Within DFT-r2SCAN, SrSi2 [P4132] is found to have a Debye temperature (elastic) of 371.9 K. Experimentally, SrSi2 (P4132) has a Debye temperature of 380 K (polycrystal, from elastic constants, quoted from Hashimoto et al.). AlB3Sb4 [P-43m] ([001]–[110] shear strain: +4.5%) was studied in CHGNet 0.3.0 (machine-learned potential), where its strain energy per atom equals 1.274 meV per atom and its shear stress component equals 0.577 GPa. Within DFT-PBE, VTiNb2O8 [Cm] ((001) biaxial strain, ε = -2.4%) is found to have a DOS near E_F (about ±0.4 eV) of 0.368 states/eV per atom, a near-E_F spin polarization of 65.08 % and a max. atomic spin moment m_s of 1.587 μB. Within DFT-PBE, orthorhombic GaLaO3 (remark: doubtful) is found to have a hole effective mass (harmonic mean over directions) of 2.323 m_0.